Simulation summary

rhombohedral NiCu3 in R-3m, (0001)-plane biaxial strain: +2%; DFT-PBEsol; average volume per atom 11 Å^3/atom
GaAlN2 in P3m1; DFT-PBEsol; direction-averaged hole mass mh (harmonic mean) 0.695 m_e
orthorhombic ZrIrSi2 in Pmc2_1; DFT-PBEsol; calculated density 8.922 g/cm^3; average nearest-neighbor distance 2.521 angstrom; a-axis lattice constant 4.460 angstrom; length of lattice vector b 4.847 angstrom; c 5.847 angstrom; Zr-site bond length averaged over the 7 nearest neighbours 2.825 angstrom
rhombohedral NiAl4 in R-3m; DFT-PBE; calculated density 3.703 g/cm^3; average nearest-neighbor distance 2.618 angstrom; a-axis lattice constant 2.837 angstrom; c 32.16 angstrom; Ni-site bond length averaged over the 6 nearest neighbours 2.476 angstrom
SnO, sheet, +4% biaxial strain in its plane; SevenNet-0 (machine-learned potential); lowest optical-branch frequency at the BZ center (negative for an imaginary mode) 93.98 cm^-1
Ga6PAs5 in P3m1, -2.4% biaxial strain in the (10-10) plane; PET-OMAD-S+D3(BJ) (machine-learned potential); strain energy 11.63 meV per atom; direction-averaged in-plane stress σip (positive for tension) -3.709 GPa
zinc-blende GaSb in F-43m; PBE0; calculated lowest direct band-gap energy E_dir 1.216 eV; vs experiment: band gap 0.72 eV (zinc blende, 300 K, optical absorption)
tetragonal PZT 50/50 (Pb2ZrTiO6) in P4mm; DFT-PBEsol; static dielectric constant 128; vs experiment: PbZr0.5Ti0.5O3 (tetragonal perovskite, mainly c-axis oriented, slight rhombohedral content, P4mm): static permittivity 250 (film, along c, 300 K, LCR meter)
rhombohedral Li3Hf2Ir3B in R3m; PET-OMat-S (machine-learned potential); average volume per atom 14 Å^3/atom
Lu2O3 in P-3m1; GW (G0W0 from PBE) (remark: doubtful: differences from other cells or methods may come from unequal k-meshes, smearings or other settings); calculated lowest direct band-gap energy E_dir 4.243 eV; vs experiment: Lu2O3 (Ia-3): band gap 5.5 eV (optical edge)
monoclinic TiTaC2 in P2/m, uniaxial [001] strain of +1.5%; DFT (r2SCAN); density of electronic states g(E) within roughly 0.4 eV on either side of the Fermi level 0.273 states/eV per atom; strain energy 3.657 meV per atom; σ (uniaxial, tension positive) 7.396 GPa
BaAgBi in P63/mmc, at 1.5 GPa; DFT-PBEsol; average volume per atom 31 Å^3/atom; vs experiment: BaAgBi (P63/mmc) at ambient pressure: volume 32.39 Å³/atom (diffraction)
Li2TiSiO5 in P4/nmm, +1.5% biaxial strain in the (001) plane; HSEsol; calculated lowest direct band-gap energy E_dir 5.425 eV
orthorhombic NbZrTi2Si4 in Pmmm; DFT-PBEsol; average volume per atom 15 Å^3/atom
hexagonal Si3P4 in P6_3/m, at 1 GPa; PBE+D3; average volume per atom 21 Å^3/atom
CaPd5 in P6/mmm, +0.75% shear strain between [11-20] and [0001]; DFT-PBEsol; average nearest-neighbor distance 2.706 angstrom; shortest Pd nearest-neighbour distance 2.628 angstrom; d_max from Pd to its first coordination shell 2.673 angstrom